Computed values

We ran PBEsol on the (001) facet of CoB (cobalt monoboride) [Pnma, No. 62] (7.8-Å-thick slab) and found that its surface energy is 3.60 J/m².
When Zn replacing Si (10-fold site) in Nb5Si3 (pentaniobium trisilicide) [Fmmm, No. 69] (1 out of 12) is calculated with MACE-MPA-0 (machine-learned potential), the substitution energy is 1.77 eV.
We ran CHGNet 0.3.0 (machine-learned potential) on the (11-20) facet of AgCo [P-6m2, No. 187] (8.1-Å-thick slab) and found that its surface energy is 0.53 J/m².
We ran PBE on N replacing O (site 1 of 2) in BaZrO3 (barium zirconate) [I4/mcm, No. 140] (1 out of 18) (remark: doubtful) and found that its net spin moment of the cell is 1.001 μB and its largest spin moment on one atom is 0.470 μB.
We ran mBJ on ZnSiN2 (zinc silicon nitride) [P3m1, No. 156] and found that its calculated widest gap near the Fermi level is 1.486 eV and its calculated gap between filled and empty levels is 1.486 eV.
When the (110) facet of ZrSi2 (zirconium disilicide) [Fddd, No. 70] (6.6-Å-thick slab) is calculated with PBEsol, the work function is 3.62 eV. Measurements on ZrSi2 (Cmcm) find a work function of 4.1 eV.
We ran PBE on the (11-20) facet of Al3As4Ga2Sb [R3m, No. 160] (4.1-Å-thick slab) and found that its electron affinity is 3.69 eV.
When Al replacing Zn in CdO6Sn2Zn [R3, No. 146] (1 out of 4) is calculated with PBE, the lattice constant a is 5.484 Å, the lattice constant c is 14.53 Å, the mean distance from the doped site to its 3 nearest neighbours is 1.948 Å and the change in volume per atom is -0.954 %.
We ran SevenNet-0 (machine-learned potential) on CdCu2F8Zn [I422, No. 97] (remark: doubtful: the cell and its end members may not have kept one structure) and found that its energy of mixing from CdCuF4 and ZnCuF4 in the I4/mcm structure is 4.698 meV/atom.
We ran LDA on the (010) surface of MgZn3O4 [Amm2] (7.9 Å film) and found that its electron affinity is 6.03 eV.
When the (100) facet of high-temperature tetragonal niobium oxyphosphate (16.1-Å-thick slab) is calculated with PBE0@PBE, the calculated band gap is 5.20 eV.
When C49 hafnium disilicide [Cmcm, No. 63] is calculated with MACE-MPA-0 (machine-learned potential), the volume is 16.1 Å³ per atom. Experimentally, it has a volume of 16.23 Å³/atom (diffraction).
When ZnIn2TeSe3 [Cm] is calculated with r2SCAN, the hole mass (harmonic mean over directions) is 0.294 m_e and the energy of mixing from ZnIn2Se4 and ZnIn2Te4 in the I-42m structure is 8.287 meV/atom.
When neutral interstitial B in L12 InMg3 [Pm-3m, No. 221] (32-site supercell, μ_In at the In-rich limit) is calculated with PBEsol, the formation energy is 1.27 eV.
When the (001) facet of monoclinic AlGaO3 [C2/m, No. 12] (22.2-Å-thick slab) is calculated with SevenNet-0 (machine-learned potential), the surface energy is 1.08 J/m².
When the (001) facet of MgSnO3 (magnesium metastannate) [C2/m, No. 12] (12.0-Å-thick slab) is calculated with PBEsol, the calculated band gap is 2.08 eV. Experimentally, MgSnO3 (phase not stated) has an optical gap of 3.38 eV (film, direct allowed, spray-deposited from 1:1 Mg:Sn solution, annealed at 500 C, Tauc plot).
When a nanosheet of MoSeTe [P-3m1, No. 164] (3-layer) is calculated with GLLB-SC, the hole mass (harmonic mean over directions) is 0.891 m_e.
We ran PBE+D3(BJ) on CdI4Mg [C2/m, No. 12] and found that its lowest optical phonon at the zone centre (negative if imaginary) is 46.64 cm⁻¹.
When Cd6S5Se [Cm, No. 8] is calculated with PET-OMAD-S+D3(BJ) (machine-learned potential), the volume is 24.5 Å³ per atom.
We ran PBEsol on N replacing C (site 2 of 5) in SiC (silicon carbide) [P3m1, No. 156] (1 out of 20) and found that its lattice constant a is 3.076 Å, its lattice constant c is 12.56 Å, its mean distance from the doped site to its 4 nearest neighbours is 1.914 Å and its change in volume per atom is -0.586 %.
We ran HSE06 on Ni3O4Zn [Pm-3m, No. 221] (remark: not the ground state) and found that its magnetic moment is 0.75 μB per atom.
We ran r2SCAN on GeRuS [Pmn21, No. 31] and found that its lattice constant a is 2.969 Å, its lattice constant b is 5.312 Å and its lattice constant c is 6.064 Å.
We ran PBE+D4 on the (010) facet of Al2AsInSb2 [Cm, No. 8] (6.6-Å-thick slab) and found that its ionization energy is 4.90 eV.
When the (010) facet of Cu2InO4Sc [C2/m, No. 12] (4.9-Å-thick slab) is calculated with PBEsol, the mean distance to the nearest neighbour is 1.873 Å, the distance between the film's outermost nuclei is 3.135 Å and the shortest distance between two atoms is 1.786 Å.
When the (100) surface of ZrO2 [P42/nmc] (7.2 Å film) is calculated with MACE-MPA-0 (machine-learned potential), the surface energy is 0.81 J/m². When ZrO2 (tetragonal, P42/nmc) is measured, the mean surface energy is 0.9 J/m² (nanostructure, surface enthalpy, nanocrystalline samples, area from XRD crystallite size, oxide melt solution calorimetry).
When Mg3S5Zn2 [I4/mmm, No. 139] is calculated with PBEsol, the lattice constant a is 3.620 Å and the lattice constant c is 25.59 Å.
When a neutral Cd vacancy (site 1 of 2) in MgCd2Zn3O6 [Cm] (36-atom cell) is calculated with r2SCAN, the mean outward shift of the defect site's first shell of neighbours is 0.048 Å and the largest shift of a host atom is 0.168 Å.
When GeMgO5Sn [Amm2, No. 38] is calculated with r2SCAN (remark: doubtful), the hole mass (harmonic mean over directions) is 2.034 m_e.
When K substituting for Sr in SrCeO3 [P3m1] (1 in 6) is calculated with PBE, the lattice constant a is 3.889 Å, the lattice constant c is 6.157 Å, the mean distance from the doped site to its 7 nearest neighbours is 2.825 Å and the change in volume per atom is 2.891 %.
When the (001) surface of NaH [Fm-3m] (12.0 Å film) is calculated with PBE, the ionization energy is 4.20 eV.
We ran PBEsol on the (100) facet of TiW2 [Fmmm, No. 69] (4.7-Å-thick slab) and found that its surface energy is 3.33 J/m².
When the (11-20) surface of GeSiC2 [R3m] (7.9 Å film) is calculated with PET-OMAD-S (machine-learned potential), the surface energy is 2.07 J/m².